DFT results

* Be₂Zn₂STe₃ [Pmm2], at p = 2 GPa: HSE06 unit-cell parameter a 3.971 Å, lattice constant b 4.000 Å, c-axis length 11.33 Å, crystal density 5.200 g/cm³, mean NN distance 2.404 Å, shortest center-to-vertex distance in the Te coordination polyhedron 2.417 Å
* Ti5Al11 [P4mm], +2.4% uniaxial strain along [110]: r2SCAN unit-cell parameter a 3.947 Å, c-axis length 16.32 Å, crystal density 3.502 g/cm³, mean NN distance 2.751 Å, shortest center-to-vertex distance in the Ti coordination polyhedron 2.739 Å, longest Ti–neighbour distance in the first coordination sphere 2.932 Å
* scandium titanium nitride Sc₂Ti₃N₄ [P-3m1]: r2SCAN unit-cell parameter a 3.071 Å, c-axis length 12.44 Å, crystal density 4.735 g/cm³, mean NN distance 2.140 Å, shortest center-to-vertex distance in the Ti coordination polyhedron 2.103 Å, longest Ti–neighbour distance in the first coordination sphere 2.131 Å
* inverse perovskite Sr₃GeO [Pnma], +0.75% equibiaxial strain in (001): r2SCAN unit-cell parameter a 7.219 Å, lattice constant b 10.20 Å, c-axis length 7.107 Å, crystal density 4.461 g/cm³, mean NN distance 2.698 Å, shortest center-to-vertex distance in the O coordination polyhedron 2.570 Å [observed: Sr3GeO (Pnma): a = 7.133, b = 10.097, c = 7.145 Å (diffraction, on the paper's own axes)]
* ZnO (zinc oxide) [R3m]: HSE06 unit-cell parameter a 3.248 Å, c-axis length 31.61 Å, crystal density 5.616 g/cm³, mean NN distance 1.983 Å, shortest center-to-vertex distance in the Zn coordination polyhedron 1.982 Å, longest Zn–neighbour distance in the first coordination sphere 1.991 Å [observed: ZnO (zincite, P63mc): density = 5.606 g/cm³]
* europium strontium titanium oxide EuSrTi₂O₆ [I-42m], +1.5% equibiaxial strain in (001): PBEsol unit-cell parameter a 5.538 Å, c-axis length 7.763 Å, crystal density 6.016 g/cm³, mean NN distance 2.081 Å, shortest center-to-vertex distance in the Eu coordination polyhedron 2.533 Å, longest Eu–neighbour distance in the first coordination sphere 2.991 Å
* cobalt nickel silicide CoNiSi₄ [Pmmn]: r2SCAN unit-cell parameter a 3.763 Å, lattice constant b 5.344 Å, c-axis length 7.536 Å, crystal density 5.039 g/cm³, mean NN distance 2.290 Å, shortest center-to-vertex distance in the Co coordination polyhedron 2.276 Å
* CuPbF6 [R-3]: r2SCAN unit-cell parameter a 5.189 Å, c-axis length 14.28 Å, crystal density 5.757 g/cm³, mean NN distance 1.985 Å
* W [Pm-3n], -1% uniaxial strain along [111]: r2SCAN unit-cell parameter a 5.055 Å, crystal density 18.91 g/cm³, mean NN distance 2.599 Å, shortest center-to-vertex distance in the W coordination polyhedron 2.528 Å, longest W–neighbour distance in the first coordination sphere 3.106 Å, average transverse strain 0.351 % [observed: unstrained W (β-W (A15), Pm-3n): a = 5.051 Å, density = 19 g/cm³ (X-ray density from lattice constant)]
* Mg3Y2Co2 [C2/m]: r2SCAN unit-cell parameter a 10.08 Å, lattice constant b 4.174 Å, c-axis length 6.921 Å, crystal density 4.258 g/cm³, mean NN distance 2.617 Å, β angle of the conventional unit cell 99.15 °
* K₂Li₄SbAs [Pmm2]: r2SCAN unit-cell parameter a 4.594 Å, lattice constant b 6.891 Å, c-axis length 6.408 Å, crystal density 2.477 g/cm³, mean NN distance 2.800 Å, shortest center-to-vertex distance in the K coordination polyhedron 3.386 Å
* intermetallic Mg₄LaGa₃ [P4/mmm]: r2SCAN unit-cell parameter a 4.504 Å, c-axis length 8.889 Å, crystal density 4.100 g/cm³, mean NN distance 2.747 Å
* In3Al2P4As [R3m]: r2SCAN unit-cell parameter a 4.075 Å, c-axis length 50.10 Å, crystal density 4.129 g/cm³, mean NN distance 2.451 Å
* HfZrO₄ (HZO) [I4₁/a], +1% equibiaxial strain in (001): PBEsol unit-cell parameter a 5.099 Å, c-axis length 10.27 Å, crystal density 8.305 g/cm³, mean NN distance 2.069 Å, strain along the (001) plane normal -0.394 %
* In₂TeSe [Fmmm], -1.5% equibiaxial strain in (010): r2SCAN unit-cell parameter a 6.943 Å, lattice constant b 11.70 Å, c-axis length 12.03 Å, crystal density 5.931 g/cm³, mean NN distance 2.883 Å, shortest center-to-vertex distance in the Se coordination polyhedron 2.622 Å
* intermetallic Ru₇RhNi₂ [P3m1]: PBEsol unit-cell parameter a 2.669 Å, c-axis length 20.84 Å, crystal density 11.98 g/cm³, mean NN distance 2.576 Å
* CdIn₄P₄S [R3m], -1% equibiaxial strain in (0001): HSE06 unit-cell parameter a 4.127 Å, c-axis length 51.48 Å, crystal density 4.774 g/cm³, mean NN distance 2.522 Å, shortest center-to-vertex distance in the In coordination polyhedron 2.499 Å, longest In–neighbour distance in the first coordination sphere 2.571 Å
* platinum lead phosphide Pt₅PbP [P4/mmm], -1.2% equibiaxial strain in (110): r2SCAN unit-cell parameter a 3.969 Å, c-axis length 7.202 Å, crystal density 17.77 g/cm³, mean NN distance 2.526 Å, shortest center-to-vertex distance in the P coordination polyhedron 2.425 Å, longest P–neighbour distance in the first coordination sphere 2.425 Å
* As₄Se₂S₃ [C2/c], -3.6% [100] uniaxial strain: r2SCAN+D3(BJ) unit-cell parameter a 9.629 Å, lattice constant b 11.16 Å, c-axis length 8.823 Å, crystal density 4.108 g/cm³, mean NN distance 2.298 Å, shortest center-to-vertex distance in the Se coordination polyhedron 2.352 Å
* copper molybdenum oxide Cu₆MoO₈ [Pm-3]: r2SCAN unit-cell parameter a 5.449 Å, crystal density 6.212 g/cm³, mean NN distance 1.954 Å, shortest center-to-vertex distance in the Mo coordination polyhedron 2.143 Å, longest Mo–neighbour distance in the first coordination sphere 2.143 Å
* nickel boride Ni₃B₂ [Immm]: r2SCAN unit-cell parameter a 3.052 Å, lattice constant b 4.407 Å, c-axis length 6.249 Å, crystal density 7.812 g/cm³, mean NN distance 1.968 Å, shortest center-to-vertex distance in the Ni coordination polyhedron 2.018 Å [observed: Ni3B2 (phase not stated): density = 7.5 g/cm³ (pycnometric)]
* C₂CuN₂Se₂ [C2/m], at p = 0.5 GPa: r2SCAN+D3(BJ) unit-cell parameter a 11.97 Å, lattice constant b 3.519 Å, c-axis length 5.775 Å, crystal density 3.752 g/cm³, mean NN distance 1.535 Å, shortest center-to-vertex distance in the N coordination polyhedron 1.161 Å
* hafnium lead selenide Hf₅PbSe₈ [C2/m]: r2SCAN+rVV10 unit-cell parameter a 28.33 Å, lattice constant b 3.613 Å, c-axis length 6.353 Å, crystal density 8.875 g/cm³, mean NN distance 2.698 Å, β angle of the conventional unit cell 94.81 °
* RhNi4 [I4/mmm]: PBEsol unit-cell parameter a 2.533 Å, c-axis length 17.36 Å, crystal density 10.07 g/cm³, mean NN distance 2.463 Å